At the HSE06@PBE level, In<sub>3</sub>Al<sub>2</sub>BP<sub>6</sub> in Cm shows a calculated smallest direct gap of 1.295 eV.
According to PBEsol, RuNiSi2 in P21 (-2% uniaxial strain along [001]) (remark: without LO-TO splitting) has a highest zone-center phonon frequency of 444 cm-1.
At the LDA level, 3C-carborundum (remark: doubtful: it includes the strain energy of another functional's geometry) shows an energy relative to the P63mc (form 1) structure of 1.12 meV/atom.
According to rSCAN, cubic perovskite calcium titanium trioxide has a mean electron effective mass of 0.58 m_e.
According to r2SCAN+rVV10, ScBiO<sub>3</sub> in Cc (remark: doubtful) has a hole mass (harmonic mean over directions) of 1.707 m_e.
According to r2SCAN, Ba<sub>2</sub>ScTaO<sub>6</sub> in Pmm2 (ε_[100] = -1.5%, uniaxial) has an energy relative to the unstrained cell of 3.045 meV/atom and a uniaxial stress, positive in tension of -4.456 GPa.
At the PBEsol level, RbZrBr<sub>3</sub> in P6<sub>3</sub>/mmc shows a lattice constant a of 7.851 Å, a lattice constant c of 5.665 Å, a density of 4.573 g/cm³, a mean distance to the nearest neighbour of 2.924 Å, a shortest distance from Br to its first shell of neighbours of 2.765 Å and a longest distance from Br to its first shell of neighbours of 2.765 Å.
At the r2SCAN+rVV10 level, PtNi<sub>3</sub> in Pm-3m (same cell size and shape as MnNi<sub>3</sub>) (remark: doubtful) shows a net magnetic moment of 0.65 μB/atom. Experiment gives unstrained PtNi3 (Cu3Au type (L1_2), ordered, Pm-3m) a saturation moment per atom of 0.38 μB (annealed, ordered; extrapolated to 0 K).
At the PBE level, Ta<sub>4</sub>Co<sub>7</sub>Cu in C2/m (+1% isotropic strain within the (100) plane) shows a density of states within about 0.4 eV of the Fermi level of 1.352 states/eV per atom.
According to r2SCAN, Ga<sub>3</sub>P<sub>2</sub>As in Imm2 (ε_[001] = -2.4%, uniaxial) has a mean electron effective mass of 0.31 m_e.
At the r2SCAN level, otavite (CdCO3) in R-3c shows a shear modulus (Hill average) of 36.14 GPa, a Young's modulus (Hill average) of 97.42 GPa, an elastic constant C11 of 193.6 GPa, an elastic constant C12 of 100.3 GPa and an elastic constant C13 of 81.24 GPa.
At the SevenNet-0 (machine-learned potential) level, InY3Al2N6 in P3m1 shows an elastic constant C44 of 35.75 GPa, a Poisson's ratio (Hill average) of 0.364, a longitudinal speed of sound in a polycrystal of 6.108 km/s, a transverse speed of sound in a polycrystal of 2.823 km/s and an elastic Debye temperature of 377.9 K.
At the CHGNet 0.3.0 (machine-learned potential) level, chromium(III) nitride in I4/mmm (-3% isotropic strain within the (001) plane) shows a volume of 8.8 Å³/atom. Measurements on unstrained CrN (Fm-3m) find a volume of 8.92 Å³/atom (diffraction).
According to PET-MAD-S 1.6 (machine-learned potential), SnSiO<sub>4</sub> in Cmmm (-1.5% isotropic strain within the (001) plane) has a volume of 9.7 Å³/atom.
At the MACE-MPA-0 (machine-learned potential) level, AlCu<sub>2</sub>InO<sub>4</sub> in P2/m shows a volume of 12.3 Å³/atom.
At the GFN1-xTB (tight binding) level, rock-salt InN in Fm-3m shows a bulk modulus of 126 GPa. When it is measured, the bulk modulus is 170 GPa (rocksalt).
According to PW91, SnGe3Se3Te in Pm (-4.5% biaxial strain in the (001) plane) has a calculated band gap of 0.00 eV.
At the LDA level, SrCaZr2O6 in I-42m shows a formation energy of -3.78 eV/atom.
According to MACE-MPA-0 (machine-learned potential), HfZr<sub>2</sub>TiO<sub>8</sub> in Pmm2 has a formation energy of -3.41 eV/atom.
According to PBE, TlCuO in Cmcm (remark: doubtful: it relaxed to a cell whose proportions differ from the given one's by over 8%) has a lowest optical phonon at the zone centre (negative if imaginary) of -113.1 cm⁻¹.
According to PET-MAD-S 1.6+D3(BJ) (machine-learned potential), cadmium monosulfide in P6<sub>3</sub>mc (+1.5% isotropic strain within the (10-10) plane) has a volume of 25.2 Å³/atom. Measurements on unstrained CdS (F-43m) find a volume of 24.81 Å³/atom (diffraction).
According to PET-OMat-S (machine-learned potential), ZrVWC<sub>2</sub> in R3m (+2.4% isotropic strain within the (0001) plane) has an energy relative to the unstrained cell of 16.87 meV/atom and a mean in-plane stress, positive in tension of 9.318 GPa.
According to PBE, HfZrN<sub>2</sub> in P-6m2 (-1.6% isotropic strain within the (0001) plane) (remark: doubtful) has a mean Fermi velocity of 4.978 10⁵ m/s.
At the PBEsol level, Al3InP4 in P-43m shows a volume of 21.6 Å³/atom.